Computed values

Ca2AlTaO6 (R-3) was studied in r2SCAN, harmonic, where its lowest optical phonon frequency ω_opt(Γ) in r2SCAN (< 0 if imaginary) equals -6 1/cm, its highest q = 0 phonon frequency from the analytic part of the r2SCAN dynamical matrix equals 869 1/cm, its lowest r2SCAN vibrational frequency among modes that double the unit cell (negative for an imaginary mode) equals 72 1/cm and its maximum phonon frequency (r2SCAN) equals 869 1/cm.
trigonal Zr2Te3Br (P3m1, no. 156) was studied in r2SCAN+rVV10, harmonic, where its lowest optical phonon frequency ω_opt(Γ) in r2SCAN (< 0 if imaginary) equals 24 1/cm, its highest q = 0 phonon frequency from the analytic part of the r2SCAN dynamical matrix equals 244 1/cm, its lowest r2SCAN vibrational frequency among modes that double the unit cell (negative for an imaginary mode) equals 15 1/cm, its ω of the most unstable phonon (r2SCAN, imaginary given as negative, 0 if none) equals 0 1/cm, its maximum phonon frequency (r2SCAN) equals 244 1/cm and its mode-averaged phonon frequency ω_avg from the r2SCAN meta-GGA equals 120 1/cm.
Within r2SCAN, harmonic, orthorhombic Rh2Sb (Pnma, no. 62) (element: Sb) is found to have a lowest optical phonon frequency ω_opt(Γ) in r2SCAN (< 0 if imaginary) of 64 1/cm, a highest q = 0 phonon frequency from the analytic part of the r2SCAN dynamical matrix of 229 1/cm, a lowest r2SCAN vibrational frequency among modes that double the unit cell (negative for an imaginary mode) of 40 1/cm, a largest imaginary phonon frequency (r2SCAN, given as negative, 0 if none) of 0 1/cm, a maximum phonon frequency (r2SCAN) of 235 1/cm and a mode-averaged phonon frequency ω_avg from the r2SCAN meta-GGA of 146 1/cm.
Within r2SCAN+rVV10, harmonic, tetragonal CsNaTe (P4/nmm, no. 129) (element: Na) is found to have a lowest optical phonon frequency ω_opt(Γ) in r2SCAN (< 0 if imaginary) of 44 1/cm, a highest q = 0 phonon frequency from the analytic part of the r2SCAN dynamical matrix of 175 1/cm, a lowest r2SCAN vibrational frequency among modes that double the unit cell (negative for an imaginary mode) of 15 1/cm, a largest imaginary phonon frequency (r2SCAN, given as negative, 0 if none) of 0 1/cm, a maximum phonon frequency (r2SCAN) of 188 1/cm and a mode-averaged phonon frequency ω_avg from the r2SCAN meta-GGA of 92 1/cm.
rhombohedral BaPbF4 (R-3m, no. 166) was studied in r2SCAN, harmonic, where its lowest optical phonon frequency ω_opt(Γ) in r2SCAN (< 0 if imaginary) equals 43 1/cm, its highest q = 0 phonon frequency from the analytic part of the r2SCAN dynamical matrix equals 297 1/cm, its lowest r2SCAN vibrational frequency among modes that double the unit cell (negative for an imaginary mode) equals 25 1/cm, its largest imaginary phonon frequency (r2SCAN, given as negative, 0 if none) equals 0 1/cm, its maximum phonon frequency (r2SCAN) equals 338 1/cm and its mode-averaged phonon frequency ω_avg from the r2SCAN meta-GGA equals 165 1/cm.
rhombohedral Cs2K2CdP2 (R-3m, no. 166) (element: K) was studied in r2SCAN+rVV10, harmonic, where its lowest optical phonon frequency ω_opt(Γ) in r2SCAN (< 0 if imaginary) equals 37 1/cm, its highest q = 0 phonon frequency from the analytic part of the r2SCAN dynamical matrix equals 350 1/cm, its lowest r2SCAN vibrational frequency among modes that double the unit cell (negative for an imaginary mode) equals 18 1/cm, its largest imaginary phonon frequency (r2SCAN, given as negative, 0 if none) equals 0 1/cm, its maximum phonon frequency (r2SCAN) equals 376 1/cm and its mode-averaged phonon frequency ω_avg from the r2SCAN meta-GGA equals 108 1/cm.
Ni(OH)2 (P41212) was studied in harmonic phonons (r2SCAN, with PBEsol+U's Born charges), where its lowest optical phonon frequency ω_opt(Γ) in r2SCAN (< 0 if imaginary) equals 132 1/cm, its highest q = 0 phonon frequency from the analytic part of the r2SCAN dynamical matrix equals 3507 1/cm, its lowest r2SCAN vibrational frequency among modes that double the unit cell (negative for an imaginary mode) equals 77 1/cm, its largest imaginary phonon frequency (r2SCAN, given as negative, 0 if none) equals 0 1/cm, its maximum phonon frequency (r2SCAN) equals 3565 1/cm and its mode-averaged phonon frequency ω_avg from the r2SCAN meta-GGA equals 904 1/cm. Experiment gives Ni(OH)2 (beta, brucite type, P-3m1) a highest zone-centre phonon of 3636 cm⁻¹ (powder, 300 K, FTIR transmission).
Within r2SCAN+rVV10, harmonic, rhombohedral KIrTe2 (R-3m, no. 166) (element: Te) is found to have a lowest optical phonon frequency ω_opt(Γ) in r2SCAN (< 0 if imaginary) of 93 1/cm, a highest q = 0 phonon frequency from the analytic part of the r2SCAN dynamical matrix of 182 1/cm, a lowest r2SCAN vibrational frequency among modes that double the unit cell (negative for an imaginary mode) of 28 1/cm, a largest imaginary phonon frequency (r2SCAN, given as negative, 0 if none) of 0 1/cm, a maximum phonon frequency (r2SCAN) of 184 1/cm and a mode-averaged phonon frequency ω_avg from the r2SCAN meta-GGA of 128 1/cm.